compound & space group & system & method & calculated direct gap E$_{g}$,dir [eV] & expt. \\
\hline
rhombohedral magnesium zinc oxide MgZnO$_{2}$ & R3m, No. 160 & +2.25% uniaxial deformation along [11$\bar{2}$0] & HSE06@PBE & 3.394 & MgZnO2 (alloy, P63mc): band gap = 4.5 eV (film) \\
half-Heusler YNiBi & - & - & HSE06 & 1.448 & - \\
trigonal scandium gallium nitride Sc$_{2}$GaN$_{3}$ & P$\bar{3}$m1, No. 164 & same cell size and shape as Sc$_{2}$InN$_{3}$ & HSE06 & 3.192 & - \\
trigonal zinc silicon nitride (ZnSiN$_{2}$) & P3m1, No. 156 & -1% (10$\bar{1}$0) biaxial strain & PBEsol & 0.781 & - \\